At the DFT-HSE06 level, VMgO$_{3}$ [Cmcm, no. 63] (remark: doubtful) shows a calculated maximum bandgap in the neighbourhood of the Fermi energy of 4.028 eV.
According to DFT-HSE06, As$_{N}$ (site 1 of 5) in AlGa$_{7}$N$_{5}$P$_{3}$ [Pm, no. 6] (1 in 10) has a calculated maximum bandgap in the neighbourhood of the Fermi energy of 0.256 eV and a calculated E$_{LUMO}$ − E$_{HOMO}$ of 0.256 eV.
According to DD-r2SCANH, Cl$_{i}$[0] in CrTl$_{2}$AgCl$_{6}$ [C2/m, no. 12] (30-atom cell) has a calculated maximum bandgap in the neighbourhood of the Fermi energy of 2.767 eV, a calculated E$_{LUMO}$ − E$_{HOMO}$ of 0.630 eV, a total spin magnetic moment of the cell of 8 Bohr magnetons and a maximum atom-resolved spin moment of 2.837 Bohr magnetons.
At the r2SCAN0 level, rock-salt CaO [Fm$\bar{3}$m, no. 225] shows a calculated maximum bandgap in the neighbourhood of the Fermi energy of 6.418 eV and a calculated E$_{LUMO}$ − E$_{HOMO}$ of 6.418 eV. In the lab, CaO (Fm-3m) shows a band gap of 7.0 eV (NaCl type, approximate value).
According to HISS, NbRbOBr$_{4}$ [C2, no. 5] has a calculated maximum bandgap in the neighbourhood of the Fermi energy of 3.354 eV and a calculated E$_{LUMO}$ − E$_{HOMO}$ of 3.354 eV.
According to DFT-HSE06, B$_{Pt}$ in 1T-PtS$_{2}$ (1 in 9) has a calculated maximum bandgap in the neighbourhood of the Fermi energy of 0.776 eV and a calculated E$_{LUMO}$ − E$_{HOMO}$ of 0.000 eV. Experiment gives undoped PtS2 (P-3m1) a band gap of 0.95 eV.
According to PBEsol+D3, Te$_{As}$ in Al$_{4}$PAs$_{2}$Sb [Amm2, no. 38] (1 in 12) has a calculated maximum bandgap in the neighbourhood of the Fermi energy of 0.701 eV and a calculated E$_{LUMO}$ − E$_{HOMO}$ of 0.000 eV.
According to vdW-DF3-opt2, Te$_{S}$ (site 1 of 3) in 6H-ZnS [P6$_{3}$mc, no. 186] (1 in 24) has a calculated maximum bandgap in the neighbourhood of the Fermi energy of 1.510 eV and a calculated E$_{LUMO}$ − E$_{HOMO}$ of 1.510 eV. Measurements on undoped ZnS (6H, P63mc) find a band gap of 3.84 eV.
At the DFT (LDA) level, In substituting for Sn in Ca4Sn3GeN8 [R-3m] (1 in 6) shows a calculated maximum bandgap in the neighbourhood of the Fermi energy of 1.230 eV and a calculated E$_{LUMO}$ − E$_{HOMO}$ of 0.000 eV.
According to r2SCAN0, V$_{S}$[0] (site 2 of 3) in Zn$_{4}$HgS$_{3}$Te$_{2}$ [Cm, no. 8] (30-atom cell) has a calculated maximum bandgap in the neighbourhood of the Fermi energy of 2.496 eV and a calculated E$_{LUMO}$ − E$_{HOMO}$ of 2.496 eV.
At the DFT-HSE06 level, Ba$_{i}$[0] in Ba$_{4}$NaB$_{3}$N$_{6}$ [Im$\bar{3}$m, no. 229] (28-atom cell) shows a calculated maximum bandgap in the neighbourhood of the Fermi energy of 1.404 eV and a calculated E$_{LUMO}$ − E$_{HOMO}$ of 0.000 eV.
According to PBE0+SOC, Se$_{Hg}$[0] in HgCd$_{3}$Se$_{2}$Te$_{2}$ [Amm2, no. 38] (32-atom cell) has a calculated maximum bandgap in the neighbourhood of the Fermi energy of 1.744 eV and a calculated E$_{LUMO}$ − E$_{HOMO}$ of 1.744 eV.
According to SOGGA11-X, N$_{O}$ (site 6 of 8) in Ti$_{2}$HfGeO$_{8}$ [Pmm2, no. 25] (1 in 32) has a calculated maximum bandgap in the neighbourhood of the Fermi energy of 5.330 eV, a calculated E$_{LUMO}$ − E$_{HOMO}$ of 5.330 eV, a total spin magnetic moment of the cell of 1 Bohr magnetons and a maximum atom-resolved spin moment of 0.609 Bohr magnetons.
At the SCAN0 level, MoTe$_{2}$ [P$\bar{6}$m2, no. 187] shows a calculated maximum bandgap in the neighbourhood of the Fermi energy of 2.080 eV and a calculated E$_{LUMO}$ − E$_{HOMO}$ of 2.080 eV. Measurements on MoTe2 (2H, P63/mmc) find a band gap of 1.0 eV.
At the DFT-HSE06 level, Cu$_{Mn}$ in VBiMnO$_{5}$ [P1, no. 1] (1 in 4) shows a calculated maximum bandgap in the neighbourhood of the Fermi energy of 2.644 eV, a calculated E$_{LUMO}$ − E$_{HOMO}$ of 2.644 eV, a total spin magnetic moment of the cell of 4 Bohr magnetons and a maximum atom-resolved spin moment of 4.357 Bohr magnetons. Experimentally, undoped VBiMnO5 (P-1) has a band gap of 1.8 eV (powder, diffuse reflectance).
At the GW (G₀W₀@PBEsol) level, a neutral Si-on-Ge antisite (site 1 of 2) in ZrGe2Si3N8 [Cc] (28-atom cell) shows a calculated maximum bandgap in the neighbourhood of the Fermi energy of 4.555 eV and a calculated E$_{LUMO}$ − E$_{HOMO}$ of 4.555 eV.
According to r2SCAN+rVV10, Sn$_{Pb}$ (5-fold site) in ordered Cs$_{0.75}$Na$_{0.25}$Pb [P2$_{1}$/m, no. 11] (1 in 16) has a calculated maximum bandgap in the neighbourhood of the Fermi energy of 0.716 eV and a calculated E$_{LUMO}$ − E$_{HOMO}$ of 0.716 eV.
According to DD-PBE0, V$_{Se}$[0] (site 2 of 3) in wurtz-stannite GaCd$_{2}$AgSe$_{4}$ (32-atom cell) has a calculated maximum bandgap in the neighbourhood of the Fermi energy of 1.460 eV and a calculated E$_{LUMO}$ − E$_{HOMO}$ of 1.460 eV. In the lab, undoped GaCd2AgSe4 (Pmn21) shows a band gap of 1.7 eV (293 K, optical absorption edge).
At the TASK level, Mg$_{Na}$[0] (site 3 of 4) in MgNa$_{4}$Si$_{2}$Se$_{6}$ [C2, no. 5] (26-atom cell) shows a calculated maximum bandgap in the neighbourhood of the Fermi energy of 3.370 eV and a calculated E$_{LUMO}$ − E$_{HOMO}$ of 0.163 eV. When undoped MgNa4Si2Se6 (C2) is measured, the band gap is 2.85 eV (UV-vis-NIR diffuse reflectance).
At the DFT-HSE06 level, P$_{Se}$ (3-fold site) in CdPbSe$_{2}$ [R3m, no. 160] (1 in 14) shows a calculated maximum bandgap in the neighbourhood of the Fermi energy of 0.523 eV, a calculated E$_{LUMO}$ − E$_{HOMO}$ of 0.400 eV, a total spin magnetic moment of the cell of 1 Bohr magnetons and a maximum atom-resolved spin moment of 0.466 Bohr magnetons.
According to DFT-HSE06, gamma-MnP$_{4}$ has a calculated maximum bandgap in the neighbourhood of the Fermi energy of 1.730 eV and a calculated E$_{LUMO}$ − E$_{HOMO}$ of 1.730 eV. In the lab, MnP4 (monoclinic 8-layer (8L), C2/c) shows a band gap of 0.28 eV (single crystal, thermal gap, twice the resistivity activation energy, resistivity vs temperature).
According to DD-r2SCANH, Sn$_{In}$ in InNa$_{5}$S$_{4}$ [P2$_{1}$/m, no. 11] (1 in 4) has a calculated maximum bandgap in the neighbourhood of the Fermi energy of 2.003 eV, a calculated E$_{LUMO}$ − E$_{HOMO}$ of 1.596 eV, a total spin magnetic moment of the cell of 1 Bohr magnetons and a maximum atom-resolved spin moment of 0.173 Bohr magnetons.
According to DFT-PBEsol, a neutral V-on-Sc antisite in ScVO4 [P2/c] (48-atom cell) (remark: doubtful) has a calculated maximum bandgap in the neighbourhood of the Fermi energy of 1.617 eV. Experimentally, undoped ScVO4 (I41/amd) has an optical gap of 3.49 eV (77 K, lowest band of the luminescence excitation spectrum).
At the rMGGAC level, V$_{P}$[0] (site 2 of 5) in ordered AlP$_{0.875}$As$_{0.125}$ [Amm2, no. 38] (32-atom cell) (remark: doubtful) shows a calculated maximum bandgap in the neighbourhood of the Fermi energy of 1.289 eV.
At the DFT-PBEsol level, V$_{Sr}$[0] in SrNaBO$_{3}$ [P2$_{1}$/c, no. 14] (48-atom cell) shows a calculated maximum bandgap in the neighbourhood of the Fermi energy of 4.048 eV and a calculated E$_{LUMO}$ − E$_{HOMO}$ of 0.000 eV.
At the DSH level, Rb substituting for Cs in CsF2 [I4/mmm] (1 in 18) shows a calculated maximum bandgap in the neighbourhood of the Fermi energy of 7.600 eV and a calculated E$_{LUMO}$ − E$_{HOMO}$ of 7.600 eV.
According to DFT-HSE06, V$_{In}$[0] (site 2 of 6) in AlIn$_{6}$PSb$_{6}$ [P1, no. 1] (28-atom cell) has a calculated maximum bandgap in the neighbourhood of the Fermi energy of 0.452 eV and a calculated E$_{LUMO}$ − E$_{HOMO}$ of 0.000 eV.
According to DFT-HSE06, Cl substituting for S (next to 3 Sn) in ZrSn3S4Se4 [C2/m] (1 in 8) has a calculated maximum bandgap in the neighbourhood of the Fermi energy of 0.580 eV and a calculated E$_{LUMO}$ − E$_{HOMO}$ of 0.000 eV.
At the DD-PBE0 level, Au$_{Zn}$ in PbZnF$_{6}$ [R$\bar{3}$, no. 148] (1 in 4) (remark: doubtful) shows a calculated maximum bandgap in the neighbourhood of the Fermi energy of 3.640 eV.
According to r2SCAN+rVV10, a neutral H interstitial in Sn2Ge2SSe7 [Pm] (24-atom cell) has a calculated maximum bandgap in the neighbourhood of the Fermi energy of 0.205 eV and a calculated E$_{LUMO}$ − E$_{HOMO}$ of 0.000 eV.
According to DFT-PBEsol, Pb$_{Si}$ in high-pressure clinoenstatite (MgSiO$_{3}$) [C2/c, no. 15] (25% Pb) (remark: doubtful) has a calculated maximum bandgap in the neighbourhood of the Fermi energy of 2.631 eV. In the lab, undoped MgSiO3 (enstatite, Pbca) shows a band gap of 8.8 eV (300 K, normal-incidence specular reflectance).
At the DFT-PBEsol level, V$_{Cl}$[0] in MnRbCl$_{2}$Br [I4/mcm, no. 140] (30-atom cell) shows a calculated maximum bandgap in the neighbourhood of the Fermi energy of 2.127 eV and a calculated E$_{LUMO}$ − E$_{HOMO}$ of 0.000 eV.